DFT results

Ga3Al2Sb5 (space group R3m) / PET-OMat-S+D3(BJ) (machine-learned potential) / V/N: 29.0 Å³/atom
B19 AuTi martensite / SevenNet-l3i5 (machine-learned potential) / V/N: 17.1 Å³/atom; vs observed: AuTi (Pm-3m): volume 17.23 Å³/atom (diffraction)
CaMgO₈Ti₄ (space group Amm2, No. 38) / revPBE / V/N: 10.7 Å³/atom
SeTe₂Zn₃ (space group P3m1, No. 156) / PET-OMAD-S (machine-learned potential) / V/N: 26.1 Å³/atom
Cu₂Sb₂Sr (space group P4/nmm, No. 129) / DFT-r2SCAN / V/N: 22.5 Å³/atom
GeO₄Si (space group Pmn2₁, No. 31) / DFT-r2SCAN / V/N: 8.6 Å³/atom
wurtzite GaN (space group P63mc) / Tersoff (force field) / V/N: 11.4 Å³/atom; vs observed: volume 11.52 Å³/atom (diffraction)
α-SnS (space group Pnma) / DFT-PBE / V/N: 25.6 Å³/atom; vs observed: volume 24.31 Å³/atom (diffraction)
Sr4PdPb (space group Pmn21) / DFT-PBE / V/N: 37.3 Å³/atom
S (space group Pm-3m) / PBE+D3(BJ) / V/N: 16.6 Å³/atom; vs observed: S (Fddd): volume 25.52 Å³/atom (diffraction)
Cs4Sn3PbF12 (space group Im-3m) / SevenNet-0 (machine-learned potential) / V/N: 22.5 Å³/atom
CsF₂N₂Re (space group C2/c, No. 15) / PET-MAD-S 1.6 (machine-learned potential) / V/N: 19.4 Å³/atom
AlAs₅Ga₃In (space group Cm, No. 8) / PET-OMAD-S (machine-learned potential) / V/N: 23.8 Å³/atom
GeO₈Si₂Sn (space group Pm, No. 6) / DFT-r2SCAN / V/N: 9.2 Å³/atom
P₂SSi₂ (space group Cmc2₁, No. 36) / SevenNet-0 (machine-learned potential) / V/N: 20.1 Å³/atom
YSc2In3N6 (space group C2/m) / SevenNet-l3i5+D3(BJ) (machine-learned potential) / V/N: 12.6 Å³/atom
Li₂NbO₆Ta (space group Amm2, No. 38) / DFT-PBEsol / V/N: 13.9 Å³/atom
SbVSe4 (space group Imma) / DFT-PBEsol / V/N: 24.3 Å³/atom
MgZnO2 (space group P4/mmm) / DFT-PBEsol / V/N: 9.6 Å³/atom
F₆Li₂Pt (space group P4₂/mnm, No. 136) / PET-MAD-S 1.6 (machine-learned potential) / V/N: 10.9 Å³/atom; vs observed: volume 10.93 Å³/atom (150 K, diffraction)
CN₂Nb₃ (space group P6̄m2, No. 187) / MACE-MPA-0 (machine-learned potential) / V/N: 11.2 Å³/atom
CoNi₂Ru₂Si₁₀ (space group Imm2, No. 44) / DFT-PBE / V/N: 13.9 Å³/atom
RuCoNi (space group P3m1) / DFT-PBEsol / V/N: 11.5 Å³/atom
TaWSi4 (space group C2/m) / MACE-MPA-0 (machine-learned potential) / V/N: 14.0 Å³/atom
NbV (space group Cmmm) / DFT-PBE / V/N: 15.9 Å³/atom
Al (space group Fm3̄m, No. 225) / DFT-PBEsol / V/N: 16.2 Å³/atom; vs observed: volume 16.41 Å³/atom (diffraction)
CdO₂Sn (space group Cm, No. 8) / DFT-PBE / V/N: 19.6 Å³/atom
BaO₆SnSrTi (space group F4̄3m, No. 216) / DFT-PBEsol / V/N: 13.0 Å³/atom
ZnFeTe2 (space group P-3m1) / DFT-PBEsol / V/N: 19.2 Å³/atom
Pb2SSe (space group R-3m) / DFT-PBE / V/N: 29.1 Å³/atom
TaNb3O8 (space group C2/m) / DFT-PBE / V/N: 12.0 Å³/atom
MnW₃ (space group Fm3̄m, No. 225) / DFT-PBEsol / V/N: 14.5 Å³/atom